DFT results

Compound; Space group; Case; observed; Functional; Remark; IP [eV]
Rh2O3(II)-type Al2O3 (010); -; t_film = 9.6 Å; -; r2SCAN; -; 6.66
rhombohedral ordered Cs0.5Rb0.5H (11-20); R-3m; t_film = 10.7 Å; -; HSE06; -; 3.56
zinc-blende AlAs (110); -; t_film = 6.1 Å; AlAs (F-43m): ionisation energy = 6 eV; PBE; -; 5.35
Ge4NF4Cl; Cm; sheet, 2 layers; -; HSE06@PBE; doubtful; 4.70
trigonal ordered In0.5Ga0.5As (11-20); P3m1; t_film = 8.4 Å; -; HSE06; -; 5.50
cubic BP (110); -; t_film = 14.4 Å; -; WC; -; 5.33
anatase TiO2 (110); I4_1/amd; t_film = 4.0 Å; TiO2 (anatase, I41/amd): ionisation energy = 7.3 eV (valence band maximum relative to vacuum); r²SCAN+rVV10; -; 6.28
monoclinic GeSi2N4 (010); P2_1/m; t_film = 4.5 Å; -; LDA; -; 6.11
monoclinic ordered Si0.5Ge0.5 (001); C2/m; hydrogen-terminated film, 6.7 Å thick; -; HSE06@PBE; -; 5.39
cubic TiCoBi (110); F-43m; t_film = 4.2 Å; -; LDA; -; 4.35
NaCl-type SrS (001); -; t_film = 14.8 Å; -; LDA; -; 4.75
tetragonal ordered Ba0.5Sr0.5O (110); P4/mmm; t_film = 5.4 Å; -; PBEsol; -; 2.86
wurtzite AlP (10-10); -; t_film = 13.4 Å; -; PBE+D3(BJ); -; 5.69
In6SbAs2P3; P31m; (10-10) surface, 19.5 Å film; -; r²SCAN+D3(BJ); -; 4.99
monoclinic ordered In0.25Al0.75N (010); Cm; t_film = 4.8 Å; -; HSE06@PBE; -; 6.10
3R-MoS2; -; two-dimensional crystal, 3-layer; MoS2 (2H monolayer, P63/mmc): ionisation energy = 6.02 eV (monolayer, UPS); r2SCAN; doubtful; 5.50